[r²SCAN+D3(BJ)] S (sulfur) (#67), P = 1 GPa (remark: without LO-TO splitting): highest-frequency Γ mode without LO–TO splitting = 753 cm-1; vs experimental value: S (orthorhombic (rhombic), Fddd) at ambient pressure: highest zone-centre phonon = 473 cm⁻¹ (polycrystal, 300 K, Raman-active Ag internal mode, Raman scattering)
[GGA-PBEsol] Be4ZnSe5 (I-4m2): reciprocal of the direction-averaged inverse hole effective mass = 0.380 mₑ, Hill shear modulus = 46.68 GPa, Hill Young's modulus E_H = 116.3 GPa, second-order elastic constant C11 = 145.8 GPa, second-order elastic constant C12 = 27.33 GPa
[PET-MAD-S 1.6 (machine-learned potential)] CuBC4N4 (P-43m), -2.4% biaxial strain in the (001) plane: strain-induced change in total energy = 0.623 meV atom⁻¹, average of the two in-plane principal stresses (tension taken as positive) = -0.286 GPa
[r²SCAN] Sc2Se (#164): density of states within about 0.2 eV of the Fermi energy = 1.187 states/eV per atom, mean Fermi velocity ⟨v_F⟩ = 2.129 10⁵ m/s, direction-averaged ω_p = 2.782 eV, unscreened plasma energy in the basal plane = 2.699 eV, free-carrier plasma energy in the c direction = 2.940 eV, product of resistivity and electron mean free path, averaged over directions = 16.43 10⁻¹⁶ Ω m²
[HISS] SnPb3S4 (#166), (0001) biaxial strain, ε = +1.2%: calculated minimum vertical band gap = 0.704 eV, strain-induced change in total energy = 2.132 meV atom⁻¹, average of the two in-plane principal stresses (tension taken as positive) = 1.087 GPa
[BEEF-vdW] WCu2 (P6/mmm): density of states within about 0.2 eV of the Fermi energy = 0.992 states/eV per atom, mean Fermi velocity ⟨v_F⟩ = 2.710 10⁵ m/s
[HSE03] GaCuNiLa (#160), uniaxial [1-100] strain of -1.5%: volume = 19 A^3/atom
[PET-MAD-S 1.6 (machine-learned potential)] Zn2Pd2La4BC (#139) (remark: without LO-TO splitting): highest-frequency Γ mode without LO–TO splitting = 757 cm-1
[r²SCAN+rVV10] GeBiTe2Se (#5), (001) biaxial strain, ε = -1%: calculated minimum vertical band gap = 0.567 eV
[r²SCAN] GaPdZrLi (#119) (remark: doubtful): average electronic part of the relative permittivity = 19.41, static refractive index n(0) averaged over directions = 4.406
[GGA-PBEsol] AuNi4Sc (#216), uniaxial [111] strain of +3.6%: density of states within about 0.2 eV of the Fermi energy = 1.087 states/eV per atom, strain-induced change in total energy = 11.70 meV atom⁻¹, longitudinal stress in uniaxial tension (+) or compression (−) = 8.071 GPa
[GGA-PBEsol] SrSbO2Cl (#63): total (electronic + ionic) dielectric constant = 13
[r²SCAN+rVV10] ZrHfSe2Te2 (#164): volume = 28 A^3/atom
[r²SCAN] m-lanthanum niobate, uniaxial [001] strain of +0.8%: strain-induced change in total energy = 0.131 meV atom⁻¹, longitudinal stress in uniaxial tension (+) or compression (−) = 0.391 GPa
[r²SCAN+SOC] MoNbW8 (#2), (001) biaxial strain, ε = -1.5% (remark: doubtful): density of states within about 0.2 eV of the Fermi energy = 0.403 states/eV per atom
[PET-OMAD-S (machine-learned potential)] MgBeSe2 (P-4m2): bulk modulus K = 58 GPa
[r²SCANh] Cd3HgS2Se2 (R3m), +2% biaxial strain in the (10-10) plane: volume = 28 A^3/atom
[LDA] rock-salt CaSe (Fm-3m), +0.5% uniaxial strain along [111]: calculated minimum vertical band gap = 2.689 eV; vs experimental value: unstrained CaSe (Fm-3m): smallest direct gap = 4.9 eV
[HSEsol] Al2ZnSc3 (#123), (110) plane strained biaxially by +3%, remaining dimensions unchanged: calculated electronic band gap = 0.0 eV
[WC] AlInPd2 (#123): formation enthalpy = -0.7 eV/atom
[GGA-PBEsol] YInSc2N4 (#166): second-order elastic constant C13 = 98.36 GPa, second-order elastic constant C33 = 369.8 GPa, second-order elastic constant C44 = 104.7 GPa, isotropic Poisson ratio (VRH) = 0.241, polycrystalline longitudinal sound velocity = 7.706 km/s, transverse elastic wave velocity in the polycrystal = 4.499 km/s
[MS-B86bl] InAgGeTe2S2 (#5): electron effective mass = 0.19 mₑ
[HISS] HfTiSi (P4/nmm): frequency of the lowest Γ-point optical mode (negative values denote imaginary frequencies) = 111.6 cm-1
[RPA@r²SCAN] NbRh3Ga2 (P4/mmm): formation enthalpy = -0.7 eV/atom
[HSE] Zn4MgS4Se (#160): calculated minimum vertical band gap = 2.819 eV
[LDA] CH2N4 (#1), P = 2 GPa: calculated electronic band gap = 4.6 eV
[AM05] HgCs2ClBr3 (#71), (100) biaxial strain, ε = +0.5%: calculated minimum vertical band gap = 2.043 eV
[OFR2] Al4CuAg2Ir (#156), uniaxial [11-20] strain of +1.6%, laterally clamped: calculated electronic band gap = 0.0 eV
[MS2] SrCa2P2 (P-3m1): electron effective mass = 0.74 mₑ
[r²SCAN] Mg2Cd3Te5 (R-3m): density of states within about 0.2 eV of the Fermi energy = 0.249 states/eV per atom
[optB86b-vdW] K4Pb2Bi3Sb (Cm) (remark: doubtful: it includes the strain energy of another functional's geometry): formation enthalpy = -0.2 eV/atom
[MACE-MPA-0+D3(BJ) (machine-learned potential)] Sc3AsS2Se4 (Cm), +2.25% uniaxial strain along [010] (remark: without LO-TO splitting): highest-frequency Γ mode without LO–TO splitting = 298 cm-1